| Formula | Symmetry | Case | Theory | Result | measured |
|---|---|---|---|---|---|
| FeB-type YPt | - | - | DFT (r2SCAN) | volume 22 Å³/atom | - |
| B1 calcia | - | - | DD-r2SCANH | calculated band gap 6.7 eV | band gap 7.0 eV (NaCl type, approximate value) |
| brownmillerite Ca2Co2O5 | Ima2 | - | DFT (r2SCAN) | formation energy -2.1 eV/atom | - |
| Rb2MnCl6 | Fm-3m | - | DFT (r2SCAN) | density 3.00 g/cm³; energy above competing phases -80 meV/atom; cohesive energy 3.14 eV/atom | - |
| Mn5O8 | C2/m | element: Mn | PBEsol+U+V (U and V by linear response) | band gap by PBEsol+U+V 1.07 eV | - |
| Fe2Cr2O9 | C2/m | - | r2SCAN+U | largest atomic moment 3.66 μB; magnetisation 0.00 T; lead of parallel spins over the best other order -170 meV per magnetic atom | - |
| LuYTaVO8 | C2 | - | DFT (r2SCAN) | density 7.29 g/cm³ | - |
| LiMnAs | P4/nmm | - | hybrid DFT (HSE06) | largest atomic moment 4.30 μB; magnetisation 0.00 T | ordered moment 3.72 μB (tetragonal, antiferromagnetic, for Mn, 1.6 K, neutron powder diffraction) |